DFT results

compound & space group & case & method & remark & volume [Å³ per atom] & lab value \\
\hline
Hf3PbC & Cmcm & - & HSE12s & - & 18.8 & - \\
monoclinic SnBe2GeP2As2 & C2 & - & HISS & - & 19.5 & - \\
tetragonal barium silver silicide BaAg2Si2 & I4/mmm & (110) plane strained biaxially by +2% & DFT (LDA) & - & 20.8 & - \\
trigonal intermetallic MgYAu2Hg2 & P-3m1 & - & mBEEF & - & 21.1 & - \\
tetragonal intermetallic TiCu2Al3 & P4/mmm & - & PET-OMat-S (machine-learned potential) & - & 14.2 & - \\
rhombohedral calcium lanthanum tantalum oxide Ca2LaTaO6 & R-3 & (0001) plane strained biaxially by +0.8% & DFT (PBEsol) & - & 14.4 & - \\
orthorhombic intermetallic BaAg2Sn2 & Fmmm & - & vdW-DF2 & - & 30.9 & BaAg2Sn2 (I4/mmm): volume 26.26 Å³/atom (diffraction) \\
BaCuGaSn2 & I4mm & - & DFT (r2SCAN) & - & 24.8 & - \\
orthorhombic Cs2P2SO5 & Imm2 & - & SevenNet-l3i5 (machine-learned potential) & - & 25.2 & - \\
monoclinic Cu2Y2Zn2As3P & Cm & (001) plane strained biaxially by +1% & r²SCANh+SOC & - & 19.2 & - \\
VZn2Ga & P4/mmm & - & BLYP & - & 14.6 & - \\
CoAu5 & Cmmm & - & EAM (force field) & not the ground state & 16.0 & - \\
monoclinic intermetallic V10CoNi & C2/m & - & r²SCAN+rVV10 & - & 12.5 & - \\
orthorhombic calcium lanthanum ruthenium phosphide CaLaRu4P4 & Cmmm & - & DFT (PBEsol) & doubtful: it relaxed to a cell whose proportions differ from the given one's by over 8% & 16.2 & - \\
tetragonal In2Zn2NiPdZr2 & P-4m2 & - & hybrid DFT (HSE06) & - & 17.2 & - \\
rhombohedral intermetallic Pt3Cu5 & R-3m & - & PET-OMAD-S (machine-learned potential) & - & 12.9 & - \\
AgCuIn2Te4 & I-42m & - & TM & - & 31.3 & - \\
15R-SiC & R3m & (11-20) plane strained biaxially by -0.8% & Tersoff (force field) & - & 9.9 & unstrained SiC (P3m1): volume 10.35 Å³/atom (diffraction) \\
FeGa2Al6 & P-62m & - & DFT (PBEsol) & - & 15.4 & - \\
TiNb5 & Cmmm & at 5 GPa & hybrid DFT (HSE06) & - & 17.2 & - \\
monoclinic intermetallic CaY3Pt4Cd2 & C2 & - & PET-OMAD-S (machine-learned potential) & - & 21.2 & - \\
monoclinic copper mercury aluminum telluride CuHg2AlTe4 & Cm & - & hybrid DFT (HSE06) & - & 31.4 & - \\
HfAg & P21/m & - & DFT (r2SCAN) & - & 19.7 & - \\
rhombohedral GeSi3 & R3m & (0001) plane strained biaxially by -1.6% & DFT (LDA) & - & 20.0 & - \\